Computed values

| formula | space group | case | theory | remark | result | experiment |
|---|---|---|---|---|---|---|
| stibnite diantimony trisulfide | - | +1% uniaxial strain along [001] | HSE06+D3 | - | cell length a 11.51 Å; unit-cell parameter b 3.805 Å; cell length c 11.30 Å; ρ 4.559 g/cc; average nearest-neighbor distance 2.482 Å; min. Sb–1NN distance 2.446 Å | Sb2S3 (Pnma): a = 11.311, b = 3.836, c = 11.227 Å (300 K, powder XRD, on the paper's own axes); unstrained Sb2S3 (stibnite, Pnma): density = 4.57 g/cm³ (298 K) |
| K2LiGaF6 | Fm-3m | - | HSE06 hybrid DFT | - | calculated min. direct gap 9.029 eV | - |
| La4Ge2Br3Cl | Cm | - | rVV10 | - | V/N 33.0 Å³ per atom | - |
| Sr2HfZrO6 | Cm | - | DFT (PBEsol) | - | Hill-averaged shear modulus GH 42.18 GPa; isotropic Young's modulus in the Voigt–Reuss–Hill (VRH) scheme 113.1 GPa; maximum phonon frequency at Γ (simulation cell) 648.7 cm-1; mixing energy relative to SrZrO3 and SrHfO3 in the C2/m structure 0.171 meV atom⁻¹; ν (Hill average) 0.340; longitudinal acoustic velocity (polycrystalline average) 5.386 km s⁻¹ | - |
| Mg3Y2Mn | P4/mmm | - | r2SCAN meta-GGA | doubtful: it relaxed to a cell whose proportions differ from the given one's by over 8% | density of electronic states g(E) within roughly 0.2 eV on either side of the Fermi level 0.755 states/eV per atom; electron spin polarization in an energy window around EF -34.70 %; Hill-averaged shear modulus GH 24.86 GPa; isotropic Young's modulus in the Voigt–Reuss–Hill (VRH) scheme 62.91 GPa; elastic stiffness constant C11 58.45 GPa; elastic stiffness constant C12 31.51 GPa | - |
| CaCuAl | P4/nmm | on the lattice of CaPtAl | r2SCAN meta-GGA | - | average nearest-neighbor distance 2.728 Å; average Cu-site bond length (4 nearest neighbors) 2.508 Å | - |
| BaCa2MgSi2O8 | P-3 | - | DFT (PBEsol) | - | lowest optical phonon frequency at Γ (imaginary shown as negative) 76.85 cm-1 | - |
| AuZn2Ga | P4/mmm | - | WC | - | V/N 15.8 Å³ per atom | - |